DFT results

Calculations on RuNi6Al (No. 123) with LAK yield a calculated band gap of 0.00 eV. Calculations on CdHgAsCl (No. 156) with LDA yield a calculated band gap of 0.00 eV. With PBE, we obtain for HfZrNi2Al2 (Amm2) (+2% biaxial strain in the (001) plane) a calculated band gap of 0.00 eV. Calculations on Ge2STe (No. 8) (uniaxial [010] strain of -3%) with GW (G0W0 from PBEsol) yield a calculated band gap of 0.20 eV. Calculations on NbMo3O8 (No. 12) with PBE yield a calculated band gap of 0.00 eV. Calculations on spinel ZnCr2S4 ((001) biaxial strain, ε = -0.8%) with PBE (remark: doubtful: the gap is so narrow that the bands may be crossed or inverted) yield a calculated band gap of 0.09 eV. With PBE, we obtain for AlInGa2O6 (No. 164) a calculated band gap of 2.27 eV. Calculations on InBNSb (No. 156) (biaxially strained by +1.5% in the (11-20) plane, cell otherwise fixed) with r2SCAN yield a calculated band gap of 0.00 eV. Calculations on Ag2InSbO5 (No. 99) with r2SCAN+rVV10 yield a calculated band gap of 0.00 eV. With PW91, we obtain for HfZr3N4 (No. 166) a calculated band gap of 0.00 eV. In experiments on unstrained Al2O3 (θ, C2/m), the band gap is 7.4 eV. With PBE, we obtain for θ-Al2O3 (C2/m) (+4.5% biaxial strain in the (001) plane) a calculated band gap of 3.82 eV. With LDA, we obtain for Na5F3Cl2 (No. 166) (under 3 GPa pressure) a calculated band gap of 3.84 eV. Measurements on KTaO3 (Pm-3m) find a band gap of 3.5 eV (n-type). With HSE06@PBE, we obtain for KTaO3 (No. 221) a calculated band gap of 3.88 eV. When TiO2 (phase not stated) is measured, the band gap is 3.2 eV (pure). With HSE03, we obtain for TiO2 (P42/nmc) a calculated band gap of 3.71 eV. With PBE, we obtain for BaPbO3 (Imma) (-1.5% uniaxial strain along [100], other dimensions held) a calculated band gap of 0.21 eV. With PBE, we obtain for Ag2AlBZrO6 (No. 160) a calculated band gap of 0.96 eV. Calculations on Hf3GeO8 (P-4m2) (on the lattice of Hf3ZrO8) with r2SCAN yield a calculated band gap of 1.06 eV. Calculations on W3MoS4Se4 (No. 8) ((100) biaxial strain, ε = +1.6%) with GFN1-xTB (tight binding) yield a calculated band gap of 1.18 eV. With WC, we obtain for cubic perovskite SrZrO3 (under 3 GPa pressure) a calculated band gap of 3.29 eV. Experimentally, CoS2 (Pa-3) at ambient pressure has a band gap of 0 eV (a metal, no gap). With HSE06, we obtain for pyrite CoS2 (under 3 GPa pressure) a calculated band gap of 0.00 eV. Calculations on RbMg4ScAs4 (No. 10) with PBE yield a calculated band gap of 0.43 eV. Experiment gives La2O3 (P-3m1) a band gap of 6.0 eV. Calculations on hexagonal La2O3 with PBE yield a calculated band gap of 3.84 eV. In the lab, InSb (sphalerite, F-43m) shows a band gap of 0.18 eV (at Γ). Calculations on InSb (No. 123) with LDA yield a calculated band gap of 0.00 eV. Experimentally, unstrained InP (zincblende, F-43m) has a band gap of 1.34 eV (300 K, direct). Calculations on zinc-blende InP (No. 216) ((001) biaxial strain, ε = -2%) with SCAN yield a calculated band gap of 1.02 eV.